Within r²SCAN+U, Ni4MnO5 (space group C2/m) is found to have a maximum local magnetic moment of 4.18 Bohr magnetons, a μ0M of 0.00 T and a magnetic energy difference ΔE = E_other − EFM (lowest-energy other order) of -100 meV per magnetic atom.
Within HSE06 hybrid DFT, Au1 F4 Tl1 (space group I4/mcm) is found to have a calculated Eg (direct) of 2.94 eV.
Within r2SCAN meta-GGA, monoclinic neodymium niobate is found to have a mass density of 6.22 g/cm³ and an energy relative to competing phases of -93 meV per atom.
Al3 Pd2 Ru2 Sc1 (space group P4̄m2) was studied in r2SCAN meta-GGA, where its average volume per atom equals 14.3 Å^3/atom.
spinel MnSc₂Se₄ was studied in r²SCAN+rVV10, where its maximum local magnetic moment equals 4.28 Bohr magnetons, its μ0M equals 0.00 T and its magnetic energy difference ΔE = E_other − EFM (lowest-energy other order) equals -6 meV per magnetic atom. In experiments on it, the ordered moment is 3.57 μB (for Mn, 1.25 K, neutron powder diffraction) and the saturation moment per atom is 0.6786 μB (single crystal, in a saturating field, 0.5 K, pulsed-field magnetization to 23 T).
TiP (titanium phosphide) (space group P6₃/mmc) was studied in r2SCAN meta-GGA, where its calculated VBM–CBM gap equals 0.00 eV.
Within RPBE, Pd2 Sb1 Tm1 (space group Fm3̄m) (compare: mixture) (remark: 4f levels left out) is found to have a volume calculated with the RPBE functional of 19.93 Å^3/atom and a formation energy computed using the RPBE functional of -0.837 eV atom⁻¹.
Within DFT (PBE), LiBC (space group P63/mmc) is found to have a mass density of 2.15 g/cm³ and a cohesive energy (E_coh) of 5.62 eV atom⁻¹.
Li₃Bi (lithium bismuthide) (space group P6₃/mmc) was studied in HSE06 hybrid DFT, where its calculated VBM–CBM gap equals 0.84 eV. Experimentally, Li3Bi (Fm-3m) has a band gap of 0.7 eV (thermal gap).
Within r²SCANh, Hf1 O6 Zr2 (space group C2/m) is found to have a calculated VBM–CBM gap of 4.77 eV.
Ac2 Cd1 Te4 (space group Fd3̄m) was studied in DFT (PBE), where its average volume per atom equals 42.9 Å^3/atom.
Within r2SCAN meta-GGA, Ca1 Mn2 Ni1 O5 (space group P2₁/m) is found to have a total magnetic moment per atom of 0.00 μ_B/atom.